Simulation summary

compound & space group & case & functional & volume per atom [Å³ per atom] & observed \\
\hline
MgBeSn2P4 & I-4 & - & HSE06 & 22 & - \\
TiNbMo & P3m1 & - & r2SCAN & 17 & - \\
cobalt nickel antimonide (CoNiSb$_2$) & P$\bar{3}$m1 & - & r2SCAN & 17 & - \\
Co-Pt-Cu compound Co$_2$Pt$_5$Cu & I4/mmm & - & r2SCAN & 14 & - \\
Ga$_2$MgSiN$_4$ & Pmn2$_1$ & - & r2SCAN & 11 & - \\
NbXeF7 & P-1 & - & r2SCAN+rVV10 & 17 & - \\
InZr$_7$Hf$_2$C$_8$Sb & P3m1 & - & r2SCAN & 15 & - \\
TiInSc$_7$Mg$_2$Te$_{14}$Se$_2$ & R3m & - & r2SCAN & 31 & - \\
zinc nickel oxide (Zn$_2$NiO$_4$) & P4$_1$22 & - & r2SCAN+U & 10 & - \\
magnesium palladium boride (MgPd$_3$B) & Pm$\bar{3}$m & - & r2SCAN & 14 & - \\
beryllium gold oxide (BeAu$_2$O$_4$) & P4/nmm & - & r2SCAN+rVV10 & 12 & - \\
Cr4GaB4 & Immm & - & r2SCAN & 9 & - \\
tungsten platinum carbide (W$_4$PtC$_3$) & P$\bar{6}$m2 & - & r2SCAN & 12 & - \\
Zn$_3$Cd$_2$Se$_3$S$_2$ & P2$_1$ & - & r2SCAN & 24 & - \\
Lu-Mo compound LuMo$_3$ & P4/nmm & - & r2SCAN & 18 & - \\
TaCr$_{15}$LaSr$_{15}$O$_{64}$ & P$\bar{4}$ & - & r2SCAN & 14 & - \\
Fe-Ir-Ga-Al compound FeIr$_2$Ga$_2$Al & P4/nmm & - & r2SCAN & 14 & - \\
Tl3InZr2O10 & Pmc21 & - & r2SCAN & 14 & - \\
lithium iron oxide (LiFeO$_2$) & Pnma & - & HSE06 & 9 & - \\
Hg3ZnBeSe5 & P1 & - & r2SCAN+rVV10 & 25 & - \\
Ta2S & P4/mmm & - & r2SCAN+rVV10 & 17 & Ta2S (Pbcm): volume = 17.35 Å³/atom (diffraction) \\
yttrium chromium oxide (Y$_2$CrO$_6$) & Pnma & - & r2SCAN & 13 & - \\
Ni$_2$Sm$_2$Si$_2$I & I4/mmm & - & r2SCAN & 22 & - \\
TcTe7S4O27F & P1 & - & r2SCAN+rVV10 & 14 & - \\
copper oxide (Cu$_4$O$_3$) & I4$_1$/amd & - & r2SCAN+U+rVV10 & 12 & volume = 12.09 Å³/atom (diffraction) \\
sphene (TiCaSiO$_5$) & C2/c & - & HSE06 & 12 & volume = 11.43 Å³/atom (diffraction) \\
Sc$_2$NSe & R$\bar{3}$m & - & r2SCAN & 15 & - \\
Al$_4$W$_{24}$BaB$_{24}$As$_2$ & P$\bar{4}$2m & - & r2SCAN & 12 & - \\
hafnium iron silicide (HfFeSi) & Pnma & without spin polarization & r2SCAN & 14 & - \\
KTi3N4 & R-3m & - & r2SCAN & 11 & - \\
zirconium nickel antimonide (Zr$_7$Ni$_8$Sb$_8$) & F$\bar{4}$3m & - & r2SCAN & 20 & - \\
Al$_5$Hf$_{17}$Y$_4$Ca$_6$Sr$_2$Te$_{12}$ & I4/mmm & - & r2SCAN & 26 & - \\